PBEsol gives Cr3Mo3Si2 (R-3) (at 5 GPa) a D(E) averaged from about 0.4 eV below to about 0.4 eV above EF of 0.598 states/eV per atom.

PBEsol gives Zr3Ti3C2N4 (Pmm2, no. 25) (ε_[010] = -2.4%, uniaxial) a V/N of 10.7 Å3/atom.

HSE06 gives Sr2MgH6 (P-3m1) (-1% uniaxial strain along [11-20]) a unit-cell edge length a of 5.458 Å, a c-axis lattice parameter of 4.199 Å, a ρ of 3.170 g cm⁻³, an avg. NN distance rNN of 2.077 Å, a minimum first-shell distance around H of 1.937 Å and a maximum first-shell H–neighbour separation r_max of 1.948 Å. Measurements on unstrained Sr2MgH6 (P-3m1) find a = 5.561, c = 4.171 Å (293 K, powder diffraction).

PBEsol gives Ag2Cu3 (R-3m, no. 166) (at the lattice parameters of Rh2Cu3) a D(E) averaged from about 0.2 eV below to about 0.2 eV above EF of 0.275 states/eV per atom, a shear modulus (VRH average) of 61.91 GPa, a polycrystalline Young's modulus (Hill) of 170.4 GPa, an elastic stiffness c11 of 346.9 GPa, an elastic stiffness c12 of 192.3 GPa and an elastic stiffness c13 of 160.7 GPa.

HSE06 gives MgHg4S2Se3 (R3m, no. 160) (at the lattice parameters of MgCd4S2Se3) a theoretical band-gap energy of 0.38 eV.

TM gives HfZr2N (Immm, no. 71) ((001)-plane biaxial strain: +1.5%) a D(E) averaged from about 0.2 eV below to about 0.2 eV above EF of 0.527 states/eV per atom and a ⟨vF⟩ of 3.751 10⁵ m/s.

SevenNet-l3i5 (machine-learned potential) predicts that RhNiCu2Al4 (Immm, no. 71) has a bulk modulus B0 of 139 GPa.

v2-sregTM gives ZrSn3Se8 (P-3m1) an electron effective mass m* of 0.46 m₀.